Simulation summary

BaTiTe3 (P63/mmc) by PET-MAD-S 1.6 (machine-learned potential) → volume 32.0 Å³ per atom
InN3Sc2 (Immm, No. 71) by mBJ → theoretical smallest direct gap 2.591 eV
ordered Mg0.75Zn0.25Te (P-43m, No. 215), under biaxial strain of +2% in the (111) plane by PET-OMat-S+D3(BJ) (machine-learned potential) → volume 32.5 Å³ per atom
TlAlSb2 (P-4m2) by PBEsol → formation energy 0.05 eV per atom
GeSb2Te4, free-standing 2D crystal by PBE → lowest optical phonon at the zone centre (negative if imaginary) 26.09 cm⁻¹
AlNbRu2 (P4/mmm, No. 123), [110]–[001] shear strain: +6.75% by revPBE → density of states within about 0.2 eV of the Fermi level 0.338 states/eV per atom, mean Fermi velocity 3.877 10⁵ m/s, energy relative to the unstrained cell 21.02 meV/atom, shear stress 6.701 GPa
ordered GeS0.5Se0.5 (R-3m, No. 166) by r2SCAN → formation energy -0.14 eV per atom
Hf2ZrTiO8 (Cm), at 4 GPa by PBEsol → volume 13.1 Å³ per atom
Hf2NbVO8 (Cmm2), -1% uniaxial strain along [100] by PBEsol → net magnetic moment 0.17 μB per atom
F3In (Pm-3m, No. 221) by PBE → volume 18.3 Å³ per atom [experiment: F3In (R-3c): volume = 15.19 Å³/atom (diffraction)]
half-Heusler AsCoTi, P = 2.5 GPa by PBE → volume 14.5 Å³ per atom
V2PdNiSi2 (R3m) by PBEsol → net magnetic moment 0.18 μB per atom
HfO8Ti2V (P2, No. 3) by MACE-MPA-0 (machine-learned potential) → lowest optical phonon at the zone centre (negative if imaginary) -167.4 cm⁻¹
1T-PtSe2 (P-3m1, No. 164), under biaxial strain of +1% in the (0001) plane by LDA (remark: without LO-TO splitting) → highest zone-center phonon frequency 222 cm⁻¹
ordered CoGe0.5Si0.5 (P21, No. 4), under biaxial strain of -0.8% in the (100) plane by PET-OMAD-S (machine-learned potential) → energy relative to the unstrained cell 1.548 meV/atom, mean in-plane stress, positive in tension -2.787 GPa
CoCuNb2 (P4/mmm, No. 123), uniaxially strained by -2% along [110] by PBE → density of states within about 0.4 eV of the Fermi level 0.960 states/eV per atom, largest spin moment on one atom 0.681 μB, energy relative to the unstrained cell 0.631 meV/atom, uniaxial stress, positive in tension -0.691 GPa